Computed values

Task: estimate the PBE0@PBE result for a two-dimensional structure of Sb2S3 in Pnma (1 layer).
Answer: calculated min. direct gap 2.552 eV
As measured, bulk Sb2S3 (Pnma) has a smallest direct gap of 1.72 eV (single crystal, direct, optical absorption).

Q: What does GGA-PBEsol give for MgZnSe2 in R3m?
A: The calculated min. direct gap is 1.566 eV.

Q: What does GGA-PBE give for a sheet of YScCl6 in R3 (2 layers)?
A: The calculated min. direct gap is 4.069 eV.

Q: What does GGA-PBEsol give for In4AlSb5(1 0 0) surface in Imm2 (6.9 Å film) (remark: doubtful: the gap is so narrow that the bands may be crossed or inverted)?
A: The calculated min. direct gap is 0.307 eV.

Q: What does PW91 give for rock-salt PbTe in Fm-3m?
A: The calculated min. direct gap is 0.793 eV.
Experiment gives PbTe (Fm-3m) a smallest direct gap of 0.32 eV (rocksalt, 300 K, direct).

Task: estimate the HSEsol result for chalcopyrite CuInSe2(1 1 0) surface (8.3 Å film).
Answer: calculated min. direct gap 1.429 eV
Experimentally, bulk CuInSe2 (chalcopyrite, I-42d) has a band gap of 1.04 eV (single crystal, 300 K, spectroscopic ellipsometry).

Task: estimate the HSE06 hybrid DFT result for a slab cut parallel to the (001) plane of SrH2 (about 14 Å thick, with Br for the outermost H).
Answer: calculated min. direct gap 4.510 eV

Task: estimate the r2SCAN meta-GGA result for Cd5S2Se2Te in Imm2.
Answer: calculated min. direct gap 0.814 eV

Task: estimate the GGA-PBE result for the (100) surface of CdHfAs2O8 in I-4m2 (6.9 Å film).
Answer: calculated min. direct gap 2.975 eV

Task: estimate the HSE06+D3(BJ) result for SnGeN2(0 1 0) surface in Ima2 (7.7 Å film).
Answer: calculated min. direct gap 2.539 eV

Task: estimate the PBE0@PBE result for ferroelectric LiTaO3 in R3c.
Answer: calculated min. direct gap 6.353 eV
As measured, it has a smallest direct gap of 4.9 eV (298 K).

Q: What does HSE06 hybrid DFT give for a sheet of ZrSnS4 in P2/m (2 layers)?
A: The calculated min. direct gap is 1.770 eV.

Task: estimate the HSE03 result for GeSb2Se2Te2 in R3m.
Answer: calculated min. direct gap 0.566 eV

Task: estimate the HSE06@PBE result for m-ZrO2(0 1 0) surface (5.2 Å film).
Answer: calculated min. direct gap 3.647 eV
When bulk ZrO2 (monoclinic, P21/c) is measured, the smallest direct gap is 5.3 eV (electron energy loss spectroscopy).

Task: estimate the BLYP result for MgCdSSe in P3m1.
Answer: calculated min. direct gap 1.921 eV

Q: What does HSE06@PBE give for the (0 1 0) facet of sinoite (Si2N2O) (5.5 Å film)?
A: The calculated min. direct gap is 4.246 eV.